DFT results

LDA predicts that B3 magnesium monoxide has a mean atomic volume of 11.6 Å3/atom. When MgO (Fm-3m) is measured, the volume is 9.33 Å³/atom (298 K, diffraction).

PBE+D3 predicts that Cd₂Zn₂S₃Se (#156) (+2.4% uniaxial strain along [1-100]) has a calculated energy gap of 0.71 eV.

revPBE gives TaNb (#65) a K0 of 182 GPa.

vdW-DF-C09 predicts that Pd₂In₃ (#12) (at 0.5 GPa) has a mean atomic volume of 19.4 Å3/atom.

r2SCAN+D3(BJ) gives hafnium(IV) chloride (#13) a calculated energy gap of 4.38 eV.

r²SCAN gives TiSiO4 (P2) (remark: doubtful) an electron effective mass m* of 6.26 m0.

PET-OMat-S (machine-learned potential) predicts that Ca₃CTe (#221) has a mean atomic volume of 25.4 Å3/atom.

PBEsol predicts that Cd₄HgS₅ (#156) (-0.8% uniaxial strain along [0001]) has an electron effective mass m* of 0.08 m0.

HSEsol predicts that TiSnS₄ (#164) (at 3 GPa) (remark: doubtful: the step to a band edge, which was taken from another method's bands, may not hold here) has a calculated Eg (direct) of 0.990 eV.

GLLB-SC gives B₂NP (#187) a calculated energy gap of 0.61 eV.

PET-MAD-S 1.6+D3(BJ) (machine-learned potential) gives InGaSe₂ (#160) a lowest optical phonon frequency at Γ (imaginary shown as negative) of 45.70 1/cm.

PBE predicts that KHAs2O6 (P21/c) (+3.6% biaxial strain in the (100) plane, other dimensions held) has an energy difference ΔE with respect to the unstrained lattice of 8.157 meV per atom and an avg. in-plane stress (+ = tension) of 2.174 GPa.

PBE gives CPb₃ (#115) a mean atomic volume of 29.0 Å3/atom.

PET-MAD-S 1.6+D3(BJ) (machine-learned potential) gives TaAs (I41md) (on the lattice of TaP) a G_VRH of 141.5 GPa, a polycrystalline Young's modulus (Hill) of 364.5 GPa, a C11 of 468.0 GPa, a C12 of 228.7 GPa, a C13 of 202.3 GPa and a C33 of 395.0 GPa.

PBEsol predicts that perovskite-type RbNbO3 (Amm2) has a density ρ of 5.595 g cm⁻³, an average nearest-neighbor distance ⟨dNN⟩ of 2.081 angstrom, a length of lattice vector a of 3.985 angstrom, a lattice parameter b of 5.794 angstrom, a c-axis lattice parameter of 5.821 angstrom and a mean bond length between the Rb site and its 12 nearest neighbours of 2.877 angstrom. As measured, RbNbO3 (Amm2) has a = 3.994, b = 5.822, c = 5.865 Å (orthorhombic perovskite, single crystal, 293 K, single-crystal XRD, on the paper's own axes).

PBEsol gives niobium monoarsenide (#194) a density of electronic states g(E) within roughly 0.2 eV on either side of the Fermi level of 0.493 states/eV per atom.

PBE predicts that Ga3PAsSb (Cm) has a ΔEf of -0.27 eV per atom.

PBEsol predicts that Zn₂SSe (#156) has a mean atomic volume of 20.8 Å3/atom.

LDA predicts that rock-salt tantalum(III) nitride has a Fermi-surface average of vF of 10.47 10⁵ m/s.

SevenNet-l3i5 (machine-learned potential) gives Ni₂AgSn₂ (#156) a mean atomic volume of 17.4 Å3/atom.

PBEsol predicts that Mn₂FeCo (#71) (+0.8% biaxial strain in the (001) plane) has a length of lattice vector a of 2.747 angstrom, a lattice parameter b of 3.980 angstrom, a c-axis lattice parameter of 7.932 angstrom, a density ρ of 8.606 g cm⁻³, an average nearest-neighbor distance ⟨dNN⟩ of 2.404 angstrom and a minimum first-shell distance around Fe of 2.400 angstrom.

optB86b-vdW predicts that B1 cadmium(II) telluride (remark: doubtful: it includes the strain energy of another functional's geometry) has a ΔEf of -0.26 eV per atom. When CdTe (zincblende, F-43m) is measured, the formation enthalpy is -22.1 kcal/mol.

LDA gives K2HgAs (P63/mmc) a density of electronic states g(E) within roughly 0.2 eV on either side of the Fermi level of 0.691 states/eV per atom.

PET-OMat-S (machine-learned potential) predicts that K₂YCuI₆ (#225) has a mean atomic volume of 41.0 Å3/atom.